First-principles data

We ran DFT-PBEsol on TiAg3 (P4/mmm) and found that its E$_{form}$ is 0.0 eV atom⁻¹.
We ran SevenNet-0 (machine-learned potential) on Al$_4$NiCo$_3$ (Im$\bar{3}$m) and found that its ΔH$_{mix}$ relative to NiAl (Pm$\bar{3}$m) and CoAl (Pm$\bar{3}$m) is 1.686 meV atom⁻¹.
When Cu$_2$SrP$_2$ (I4/mmm) (on the lattice of SrCu2As2) is calculated with DFT (LDA), the theoretical energy band gap is 0.0 eV.
When Ag$_3$TlMg$_4$ (Im$\bar{3}$m) is calculated with DFT (LDA), the cell volume per atom is 18 Å3/atom.
When Al$_2$MgO$_4$ spinel is calculated with PBE0@PBE, the theoretical energy band gap is 7.8 eV.
When B1 MgS is calculated with GW (G0W0@PBE), the theoretical minimum direct band gap is 5.264 eV.
We ran LAK on Cr3Mo (Fm-3m) and found that its E$_{form}$ is 0.5 eV atom⁻¹.
When TiAgAl2 (I-4m2) is calculated with DFT (r2SCAN), the cell volume per atom is 16 Å3/atom.
When antifluorite K$_2$S (at 2 GPa) is calculated with r²SCAN+D3(BJ), the theoretical minimum direct band gap is 3.354 eV.
We ran DFT-PBEsol on wurtzite ZnS (+2.25% biaxial strain in the (0001) plane) and found that its c$_{33}$ is 135.7 GPa, its c$_{44}$ is 29.12 GPa, its total energy per atom referenced to zero strain is 7.944 meV atom⁻¹, its mean biaxial stress (tension positive) is 3.318 GPa, its Hill-averaged Poisson ratio is 0.292 and its speed of sound (longitudinal, polycrystalline) is 5.273 km s⁻¹. In the lab, unstrained ZnS (P63mc) shows a C33 of 138 GPa (single crystal, ultrasonic), a C44 of 28.6 GPa and a Poisson's ratio of 0.31 (single crystal). In the lab, unstrained ZnS (sphalerite, F-43m) shows a longitudinal speed of sound of 5.38 km/s (isotropic polycrystalline average).
We ran PET-OMAD-S (machine-learned potential) on InBN$_2$ (P$\bar{4}$m2) and found that its isotropic shear modulus μ (Hill approximation) is 117.2 GPa, its Hill-averaged Young's modulus is 297.3 GPa, its c$_{11}$ is 393.0 GPa, its c$_{12}$ is 72.47 GPa, its c$_{13}$ is 147.1 GPa and its c$_{33}$ is 416.7 GPa.
When rock-salt RbBr (Fm-3m) is calculated with DFT-PBE (remark: without LO-TO splitting), the ω$_{max}$(Γ) is 76 cm-1. Measurements on RbBr (Fm-3m) find a highest zone-centre phonon of 88 cm⁻¹ (film, far-infrared transmission).